Ni3In2Bi [No. 191], +2.25% biaxial strain in the (0001) plane | DFT-PBEsol | volume 17.8 Å³/atom
K2NiF4-type calcium orthogermanate, +1.5% uniaxial strain along [110] | DFT-HSE06 | theoretical smallest direct gap 5.553 eV | energy relative to the unstrained cell 1.651 meV/atom | uniaxial stress, positive in tension 3.216 GPa
Pb3Si4C5 [P3m1] | DFT-PBEsol | volume 16.2 Å³/atom
hcp krypton, at 1.5 GPa | HSE06+D3 | theoretical band gap 8.80 eV; vs experimental value: Kr (solid, Fm-3m) at ambient pressure: band gap = 11.7 eV
C16H4Cl4As4 [P-1] | rVV10 | volume 15.2 Å³/atom
Cu2CdSnTe4 [I-42m], +1% uniaxial strain along [110] | DFT-HSE06 | theoretical band gap 0.65 eV
elpasolite Cs2NaYBr6, +0.8% biaxial strain in the (001) plane | DFT-PBEsol | energy relative to the unstrained cell 0.461 meV/atom | mean in-plane stress, positive in tension 0.313 GPa
TaMo3 [No. 71] | HSE03 | theoretical band gap 0.00 eV
Fe3Sn [No. 223] | LAK | net magnetic moment 2.06 μB/atom; vs experimental value: Fe3Sn (P63/mmc): net moment = 1.7 μB/atom (at 2 K, by SQUID magnetometry, on a single crystal)
CMn2 [P-3m1] | DFT-r2SCAN | density 6.482 g/cm³ | mean distance to the nearest neighbour 1.985 Å | lattice constant a 2.853 Å | lattice constant c 4.430 Å | mean distance from the Mn site to its 3 nearest neighbours 1.985 Å
MoCo4Al5 [P4/mmm], +1.2% biaxial strain in the (001) plane | optPBE-vdW | density of states within about 0.2 eV of the Fermi level 0.701 states/eV per atom | energy relative to the unstrained cell 2.495 meV/atom | mean in-plane stress, positive in tension 2.915 GPa
aluminum monosulfide [No. 194] | DFT (LDA) | theoretical band gap 1.25 eV
C4H5IN2O [No. 2], -4.5% biaxial strain in the (010) plane | rVV10 | theoretical smallest direct gap 3.262 eV
AuSn4Sb [No. 166] | DFT-r2SCAN | lattice constant a 4.332 Å | lattice constant c 31.19 Å | density 7.799 g/cm³ | mean distance to the nearest neighbour 2.945 Å
SnPt4Te10 [No. 12], at 3 GPa | v2-sregTM | theoretical band gap 0.00 eV
Cu2CdGeSeS3 [No. 1] | DFT-PBEsol (remark: doubtful: the gap is so narrow that the bands may be inverted) | hole mass (harmonic mean over directions) 0.400 m_e
Ga2CrTeO8 [No. 65] | PET-OMat-S (machine-learned potential) (remark: without LO-TO splitting) | highest zone-center phonon frequency 753 cm-1
Mo4Co3Ni3 [No. 156] | DFT-PBEsol | formation energy 0.23 eV/atom
PbMg5Se4Te2 [P3m1] | SG4 | volume 30.2 Å³/atom
ordered Ga0.4Sc0.6N [No. 12] | SevenNet-l3i5 (machine-learned potential) (remark: without LO-TO splitting) | highest zone-center phonon frequency 584 cm-1
Zr8W [No. 139], +1% biaxial strain in the (001) plane | r2SCAN+SOC | density of states within about 0.2 eV of the Fermi level 1.503 states/eV per atom
W2Ir4CuNi [No. 129] | MACE-MPA-0 (machine-learned potential) (remark: without LO-TO splitting) | highest zone-center phonon frequency 211 cm-1
B2 iron monosilicide, -1% uniaxial strain along [001] | DFT (LDA) | density of states within about 0.2 eV of the Fermi level 0.373 states/eV per atom | energy relative to the unstrained cell 1.433 meV/atom | uniaxial stress, positive in tension -4.499 GPa
MgMn5Se6 [No. 189] | PBEsol+SOC | density of states within about 0.4 eV of the Fermi level 0.349 states/eV per atom | largest spin moment on one atom 4.352 μB | largest orbital moment on one atom, in size 0.010 μB